DFT results

rVV10 run on SbBN2 (No. 187) finished: mass density = 5.322 g/cm3, mean NN distance = 1.953 Å, a-axis length = 3.382 Å, c-axis lattice parameter = 5.059 Å, avg. NN distance at the Sb site (3 neighbors) = 1.953 Å
PBE run on SbAlP2 (P-4m2) finished: mass density = 3.456 g/cm3, mean NN distance = 2.474 Å, a-axis length = 4.016 Å, c-axis lattice parameter = 6.276 Å, avg. NN distance at the Sb site (4 neighbors) = 2.725 Å
PBEsol run on SnCdSSe (No. 160) finished: mass density = 4.731 g/cm3, mean NN distance = 2.635 Å, a-axis length = 4.109 Å, c-axis lattice parameter = 24.64 Å, avg. NN distance at the Sn site (4 neighbors) = 2.903 Å
PBEsol run on MoFeNi intermetallic (No. 156) finished: mass density = 9.339 g/cm3, mean NN distance = 2.506 Å, a-axis length = 2.607 Å, c-axis lattice parameter = 6.356 Å, avg. NN distance at the Fe site (12 neighbors) = 2.593 Å
PBEsol run on Ta2CN (No. 123) finished: mass density = 15.01 g/cm3, mean NN distance = 2.205 Å, a-axis length = 3.118 Å, c-axis lattice parameter = 4.415 Å, avg. NN distance at the Ta site (6 neighbors) = 2.206 Å
PBEsol run on La2MgGe3Si3 (No. 38) finished: mass density = 5.244 g/cm3, mean NN distance = 2.587 Å, a-axis length = 4.217 Å, unit cell dimension b = 4.057 Å, c-axis lattice parameter = 22.37 Å, avg. NN distance at the Mg site (5 neighbors) = 2.577 Å
PBE run on tetragonal LaOF (P4/nmm) finished: mass density = 5.891 g/cm3, mean NN distance = 2.481 Å, a-axis length = 4.091 Å, c-axis lattice parameter = 5.858 Å, minimum nearest-neighbour distance for La = 2.400 Å; vs measured: a = 4.091, c = 5.836 Å (β); LaOF (CaF2 type, Fm-3m): density 6 g/cm³ (X-ray density from lattice constants, X-ray diffraction)
PBE run on KBi2TaO6 (P4mm) finished: mass density = 7.982 g/cm3, mean NN distance = 2.200 Å, a-axis length = 4.016 Å, c-axis lattice parameter = 9.466 Å, mean radius of the first coordination shell around the bismuth site = 2.376 Å
r²SCAN run on t-HfO2 finished: mass density = 10.65 g/cm3, mean NN distance = 2.051 Å, a-axis length = 3.561 Å, c-axis lattice parameter = 5.174 Å, minimum nearest-neighbour distance for Hf = 2.051 Å; vs measured: HfO2 (phase not stated): density 10.2 g/cm³
PBEsol run on titanium tungsten nitride TiWN2 (No. 25) finished: mass density = 11.11 g/cm3, mean NN distance = 2.137 Å, a-axis length = 2.774 Å, unit cell dimension b = 2.845 Å, c-axis lattice parameter = 4.918 Å, avg. NN distance at the Ti site (6 neighbors) = 2.149 Å
PBE run on rutile-type SiO2 finished: mass density = 4.133 g/cm3, mean NN distance = 1.775 Å, a-axis length = 4.234 Å, c-axis lattice parameter = 2.693 Å, avg. NN distance at the Si site (2 neighbors) = 1.775 Å; vs measured: density 4.29 g/cm³ (stishovite, quenched, zero pressure), a = 4.18 Å (stishovite, 296 K, X-ray diffraction)
r²SCAN run on Ba3AlPO7 (No. 186) finished: mass density = 4.566 g/cm3, mean NN distance = 1.851 Å, a-axis length = 5.846 Å, c-axis lattice parameter = 14.30 Å, avg. NN distance at the Al site (3 neighbors) = 1.689 Å
PBEsol run on Ti3Zn5 intermetallic (No. 123) finished: mass density = 6.718 g/cm3, mean NN distance = 2.692 Å, a-axis length = 2.783 Å, c-axis lattice parameter = 15.02 Å, mean radius of the first coordination shell around the zinc site = 2.795 Å
PBE run on BaSrTi2O6 (P4/mmm), P4/mmm order with 33% unlike pairs finished: mass density = 5.456 g/cm3, mean NN distance = 2.146 Å
PBE run on zirconium oxide ZrO2 (No. 29) finished: mass density = 5.874 g/cm3, mean NN distance = 2.077 Å, a-axis length = 5.324 Å, unit cell dimension b = 5.101 Å, c-axis lattice parameter = 5.130 Å, avg. NN distance at the Zr site (7 neighbors) = 2.179 Å; vs measured: a = 5.26, b = 5.068, c = 5.077 Å (diffraction, on the paper's own axes); ZrO2 (baddeleyite, P21/c): density 5.7 g/cm³ (specific gravity)
PBEsol run on Ti4IrPd3 intermetallic (No. 123) finished: mass density = 9.639 g/cm3, mean NN distance = 2.690 Å, a-axis length = 6.537 Å, c-axis lattice parameter = 2.834 Å, avg. NN distance at the Pd site (14 neighbors) = 2.896 Å
PBE+D3(BJ) run on SnZrGe2Se8 (No. 25) finished: mass density = 5.697 g/cm3, mean NN distance = 2.594 Å, a-axis length = 3.682 Å, unit cell dimension b = 5.320 Å, c-axis lattice parameter = 14.69 Å, mean radius of the first coordination shell around the selenium site = 2.633 Å
PBE run on Ga3PBiSb (No. 44) finished: mass density = 5.688 g/cm3, mean NN distance = 2.587 Å, a-axis length = 4.272 Å, unit cell dimension b = 4.272 Å, c-axis lattice parameter = 18.27 Å, avg. NN distance at the Bi site (4 neighbors) = 2.726 Å
PBE+D3(BJ) run on ReSSe (No. 156) finished: mass density = 9.209 g/cm3, mean NN distance = 2.451 Å, a-axis length = 3.150 Å, c-axis lattice parameter = 24.94 Å, avg. NN distance at the Re site (6 neighbors) = 2.470 Å
PBE run on cubic AlP finished: mass density = 2.307 g/cm3, mean NN distance = 2.384 Å, a-axis length = 5.506 Å, avg. NN distance at the P site (4 neighbors) = 2.384 Å; vs measured: density 2.4 g/cm³ (cubic, 300 K), a = 5.43 Å (zincblende (B3))
PBE run on CsCl-type RuZr finished: mass density = 9.135 g/cm3, mean NN distance = 2.832 Å, a-axis length = 3.270 Å, avg. NN distance at the Zr site (8 neighbors) = 2.832 Å; vs measured: a = 3.253 Å (diffraction)
PBE run on strontium niobium hafnium oxide Sr2NbHfO6 (No. 123) finished: mass density = 6.532 g/cm3, mean NN distance = 2.211 Å, a-axis length = 4.098 Å, c-axis lattice parameter = 8.213 Å, avg. NN distance at the Nb site (4 neighbors) = 2.039 Å
LDA run on ordered Si0.25Ge0.75 (No. 156) finished: mass density = 4.766 g/cm3, mean NN distance = 2.395 Å, a-axis length = 3.921 Å, c-axis lattice parameter = 12.88 Å, avg. NN distance at the Si site (4 neighbors) = 2.393 Å
PBE+D3(BJ) run on InAl2BN4 (No. 38) finished: mass density = 3.451 g/cm3, mean NN distance = 1.723 Å, a-axis length = 3.086 Å, unit cell dimension b = 13.34 Å, c-axis lattice parameter = 11.02 Å, avg. NN distance at the In site (3 neighbors) = 1.923 Å
LDA run on magnesium tin nitride MgSnN2 (No. 160) finished: mass density = 5.176 g/cm3, mean NN distance = 2.031 Å, a-axis length = 3.378 Å, c-axis lattice parameter = 16.66 Å, avg. NN distance at the Mg site (4 neighbors) = 2.065 Å
PBEsol run on gadolinium cobalt germanide GdCo2Ge2 (No. 139) finished: mass density = 9.050 g/cm3, mean NN distance = 2.458 Å, a-axis length = 3.918 Å, c-axis lattice parameter = 10.05 Å, avg. NN distance at the Co site (4 neighbors) = 2.308 Å; vs measured: a = 3.99, c = 10.1 Å (ThCr2Si2-type tetragonal, 300 K, powder x-ray diffraction)
r²SCAN run on KMgCO3F (No. 187) finished: mass density = 2.724 g/cm3, mean NN distance = 1.674 Å, a-axis length = 4.995 Å, c-axis lattice parameter = 4.017 Å, avg. NN distance at the Mg site (2 neighbors) = 2.008 Å
r²SCAN run on B2 AgZn, +2% (001) biaxial strain finished: mass density = 9.158 g/cm3, mean NN distance = 2.734 Å, minimum first-shell coordination distance d_min of Zn = 2.734 Å, first-shell Zn bond distance (max.) = 2.734 Å, lattice strain perpendicular to the (001) planes = -2.681 %
r²SCAN run on NbTa2Al6 intermetallic (No. 21) finished: mass density = 6.840 g/cm3, mean NN distance = 2.708 Å, a-axis length = 4.965 Å, unit cell dimension b = 8.694 Å, c-axis lattice parameter = 6.937 Å, avg. NN distance at the Ta site (10 neighbors) = 2.817 Å
PBE run on ordered Ge0.75Sn0.25 (No. 156) finished: mass density = 5.199 g/cm3, mean NN distance = 2.551 Å, a-axis length = 4.220 Å, c-axis lattice parameter = 6.972 Å, avg. NN distance at the Sn site (4 neighbors) = 2.643 Å
rev-vdW-DF2 run on TiSi3C3Sn (P3m1) finished: mass density = 4.451 g/cm3, mean NN distance = 2.030 Å, a-axis length = 3.101 Å, c-axis lattice parameter = 12.85 Å, mean radius of the first coordination shell around the titanium site = 2.685 Å
r²SCAN run on Sn2GeSiSe8 (No. 47) finished: mass density = 5.294 g/cm3, mean NN distance = 2.569 Å, a-axis length = 3.817 Å, unit cell dimension b = 8.919 Å, c-axis lattice parameter = 8.937 Å, mean radius of the first coordination shell around the selenium site = 2.670 Å